1. K(H<sub>2</sub>S)(SeH) (Cm): DFT-HSE06 computed least direct gap 4.24 eV, computed band gap with spin-orbit coupling 4.14 eV, density 1.90 g/cm³, energy above competing phases 30 meV/atom
2. TaVO<sub>5</sub> (Pnma): r²SCANh volume 16 Å³ per atom [experimental value: volume 16.19 Å³/atom (diffraction)]
3. Cu6MnTiSb6F42 (R-3): DFT-r2SCAN (remark: the magnetic order is undecided) net moment 0.1 μB per atom
4. Ba<sub>2</sub>GaNbO<sub>6</sub> (211) (Fm-3m): DFT-r2SCAN surface energy 1.2 J/m²
5. LiScHfZrS<sub>6</sub> (C2): r²SCAN+rVV10 computed least direct gap 1.90 eV
6. CsRb<sub>2</sub>As<sub>2</sub>Cl<sub>9</sub> (P-3m1), sulfur substituting for chlorine (S<sub>Cl</sub>): the study of a defect (r²SCAN+rVV10, against HSE06's band edges) defect's formation energy in mid-gap, under the growth that favours it 0.04 eV
7. MnRhPdGa (001) (P2<sub>1</sub>/m), slab: large: RPBE adsorption energy of O by RPBE 0.85 eV, adsorption energy of CO by RPBE -0.92 eV, adsorption energy of O less that of CO by RPBE 1.77 eV
8. Na<sub>12</sub>Mg<sub>2</sub>In<sub>8</sub>Ge<sub>2</sub>Se<sub>5</sub>S<sub>19</sub> (Pm), neutral indium vacancy (V<sub>In</sub>): DFT-r2SCAN change of the net moment by a vacancy 0.00 μB
9. Ni<sub>4</sub>AsTe<sub>7</sub> (0001) (P3m1), treated as non-magnetic: DFT-r2SCAN surface energy 0.1 J/m²
10. ErZrNi (Pnma), interstitial hydrogen atom (H<sub>i</sub>): BEEF-vdW (remark: 4f moments left out) binding energy of one added H atom 0.41 eV, volume that one added H atom takes up 0.9 Å³, change of the cell's net moment with one H atom added 0.00 μB
11. TiV<sub>9</sub>O<sub>25</sub> (P1): r²SCAN+U bulk modulus 29 GPa
12. Rh<sub>2</sub>Sn<sub>3</sub>S<sub>3</sub> (R-3): r²SCAN+rVV10 volume 21 Å³ per atom
13. Co<sub>8</sub>Mn<sub>7</sub>CrS<sub>16</sub> (P2): DFT-r2SCAN volume 19 Å³ per atom
14. Y<sub>2</sub>PdSn<sub>6</sub> (151) (Cmmm): DFT-r2SCAN work function 4.1 eV
15. Ca<sub>4</sub>Bi<sub>2</sub>O (I4/mmm): DD-RSH-CAM with spin-orbit coupling computed band gap 1.0 eV
16. GeV<sub>2</sub>O<sub>4</sub>(OH)<sub>2</sub> (Pnma): r²SCAN+U density 4.23 g/cm³
17. La<sub>2</sub>Ti<sub>2</sub>SiO<sub>9</sub> (C2/m): a search for surface states (r²SCAN) (remark: may differ on a face or cut of like energy) computed reach of empty surface states into the gap 0.00 eV, computed reach of filled surface states into the gap 0.36 eV, computed part of the gap that surface states fill 0.36 eV
18. Mo<sub>2</sub>TcSi (110) (P4<sub>2</sub>/mmc): RPBE (remark: on (110), next to Mo and Tc) energy of N2's fragments side by side in RPBE 0.17 eV
19. Rb<sub>7</sub>Bi<sub>6</sub>ScHf<sub>2</sub>O<sub>18</sub> (P-31m): DFT-r2SCAN share of the equilibrium shape on its main form of face 60 %, elongation of the equilibrium shape 1, formation energy of a 5 nm particle -1.926 eV per atom
20. Cd<sub>2</sub>Si<sub>2</sub>AsP<sub>3</sub> (C2): DFT-r2SCAN net moment 0.0 μB per atom
21. GdAgHg<sub>6</sub>Cd<sub>4</sub>Te<sub>4</sub>Se<sub>8</sub> (P1): r²SCAN+rVV10 (remark: the magnetic order is undecided) net moment 0.3 μB per atom
22. YNi3Rh3As4 (P-6m2): DFT-r2SCAN net moment 0.0 μB per atom
23. CsGdOs<sub>4</sub>Si<sub>4</sub> (P4/mmm): DFT-r2SCAN shear modulus 39 GPa, Young's modulus 98 GPa
24. In<sub>2</sub>Al<sub>3</sub>P<sub>5</sub> (Cmc2<sub>1</sub>): DFT-HSE06 computed band gap 2.5 eV
25. Zr<sub>6</sub>IrGa<sub>2</sub> (P-62m): DFT-r2SCAN volume 20 Å³ per atom
26. Mg<sub>8</sub>Ni<sub>5</sub>O<sub>16</sub> (Pmmm): DFT-HSE06 largest atomic moment 1.65 μB, magnetisation 0.00 T, lead of parallel spins over the best other order -89 meV per magnetic atom
27. Cs4Ba4Ni11Cu5SiAs15 (P1): DFT-r2SCAN density 6.03 g/cm³, energy above competing phases 72 meV/atom, cohesive energy 3.75 eV/atom, states at Fermi level 0.49 per eV per atom
28. SrTh<sub>3</sub>CN<sub>3</sub> (01-18) (R3m): DFT-r2SCAN (remark: on the first side of (01−18), next to Th) barrier to splitting gaseous H2 in r2SCAN 0.02 eV, transition-state energy for splitting H2 in r2SCAN 0.02 eV
29. orthorhombic CaNbO<sub>3</sub>: DFT-r2SCAN energy of formation -3.1 eV per atom
30. Ca<sub>4</sub>ScGa<sub>3</sub>O<sub>10</sub> (P2<sub>1</sub>/c): DFT-HSE06 volume 13 Å³ per atom
31. Fe<sub>3</sub>Pt<sub>2</sub>Ga (Immm): DFT-r2SCAN shear modulus 52 GPa, Young's modulus 142 GPa
32. Ba<sub>2</sub>Sc<sub>2</sub>SnSb (P4/nmm): r²SCAN+rVV10 bulk modulus 37 GPa